Computed values

| Crystal | Space group | Theory | Result | expt. |
|---|---|---|---|---|
| Ba2Ag5GaAl4 | Amm2 | DFT (r2SCAN) | colour CIELAB (L*) 80; colour CIELAB (a*) 0.00; colour CIELAB (b*) 0.00; colour CIELAB (C*) 0.00 | - |
| 3c-Fe7Se8 | - | DFT (r2SCAN) | volume 18.4 Å³/atom | volume = 17.27 Å³/atom (diffraction) |
| CaH2Cl6 | C2/c | r²SCAN+rVV10 | mean electron mass 12.00 m_e | - |
| Sr3Pd2 | P4/mbm | DFT (r2SCAN) | states at the Fermi level per eV per atom of its element (Sr 4d) 0.21; states at the Fermi level per eV per atom of its element (Pd 4d) 0.044 | - |
| Cs2MgZnP2 | Ibam | r²SCAN+rVV10 | energy above hull 15 meV/atom; cohesive energy 2.69 eV/atom; density 4.27 g/cm³ | - |
| Ag5SeO6 | C2/m | DFT (r2SCAN) | theoretical band gap 0.00 eV | - |
| Li2ScAsSe4 | P2/m | r²SCAN shifted to the HSE06 gap | theoretical onset above band gap 0.56 eV; onset of direct absorption at 10 per μm 2.52 eV; direct absorption at 589 nm 0.00 per μm; efficiency of an ideal solar cell 0.5 μm thick by direct absorption 12.9 % | - |
| Tl2HgPaBr6 | P1 | hybrid DFT (HSE06) | theoretical band gap 3.02 eV | - |
| KSrMnO4 | P2_12_12_1 | r²SCAN+U | mean spins with what they induce (Mn) 2 μB | - |
| TlAg2NiF8 | P2/m | hybrid DFT (HSE06) | theoretical band gap 0.51 eV | - |
| Ca4AsSe2I | P2/m | r²SCAN+rVV10 shifted to the HSE06 gap | refractive index at long wavelengths 2.42; electronic permittivity 5.86; refractive index at 589 nm 2.65; birefringence at long wavelengths 0.059; birefringence at 589 nm 0.189; onset of direct absorption at 1 per μm 1.71 eV | - |
| Ba2Pt3Zn | Pmm2 | DFT (r2SCAN) | energy of formation -0.77 eV/atom | - |